ScHf₃Ti₂ (P6̄2m, #189) by DFT-PBEsol → lowest ω_opt(Γ) (< 0 if imaginary) 100.0 1/cm, basal-plane ρe-ph at 300 K 41.49 micro-ohm cm, phonon resistivity ρph parallel to c at T = 300 K 65.43 micro-ohm cm, λ 0.314, electron mean free path at 300 K 4.636 nm
rhombohedral tetraaluminium tricarbide by r2SCAN+D3(BJ)-ATM → heat of formation -0.3 eV atom⁻¹; vs measured: formation enthalpy -208 kJ/mol (trigonal, 298.15 K)
TiVNi (I4mm, #107) by DFT-r2SCAN → ρ_calc 6.543 g/cc, avg. NN distance rNN 2.563 Å, unit-cell parameter a 2.695 Å, c-axis lattice parameter 11.01 Å, mean bond length between the V site and its 14 nearest neighbours 2.801 Å
CaRh₂O₆ (P3̄1m, #162) by DFT-HSE06 (remark: doubtful: the result may have an error that comes from the set-up or the analysis) → lowest ω_opt(Γ) (< 0 if imaginary) -2139 1/cm
Hf₃S₃Se₂Te (P3m1, #156) by r2SCAN+rVV10 → heat of formation -1.6 eV atom⁻¹
Ca₄BiS₂Br (I4/mmm, #139) by DFT-PBEsol → hole effective mass mh* harmonically averaged over directions 0.343 m₀, modulus of rigidity (Hill average) 28.74 GPa, VRH-averaged elastic modulus E 70.91 GPa, elastic modulus C11 105.2 GPa, elastic modulus C12 16.23 GPa, elastic modulus C13 16.08 GPa
strontium titanium trioxide (P2₁/m, #11), uniaxial strain ∥ [001]: +1.5% by PET-MAD-S 1.6+D3(BJ) (machine-learned potential) → average volume per atom 16 Å^3/atom; vs measured: unstrained SrTiO3 (Pm-3m): volume 11.91 Å³/atom (diffraction)
ordered CuAlS₁.₅Te₀.₅ (C2, #5), (100)-plane biaxial strain: +1.5% by DFT-PBEsol → lowest ω_opt(Γ) (< 0 if imaginary) 69.19 1/cm
Ba3As2Bi (P-62m) by PET-OMAD-S+D3(BJ) (machine-learned potential) → modulus of rigidity (Hill average) 14.70 GPa, VRH-averaged elastic modulus E 38.65 GPa, elastic modulus C11 52.77 GPa, elastic modulus C12 31.83 GPa, elastic modulus C13 22.93 GPa, elastic modulus C33 52.49 GPa
BaB₂HfO₆ (R3̄, #148), uniaxial strain ∥ [112̄0]: +2% by DFT-PBEsol → average volume per atom 13 Å^3/atom; vs measured: unstrained BaB2HfO6 (R3c): volume 13.00 Å³/atom (295 K, diffraction)
Al₂B₃P₄Sb (R3m, #160) by SOGGA → lowest ω_opt(Γ) (< 0 if imaginary) 68.47 1/cm
ScSbO4 (Cmmm), -2% biaxial strain in the (010) plane by MACE-MPA-0 (machine-learned potential) → average volume per atom 12 Å^3/atom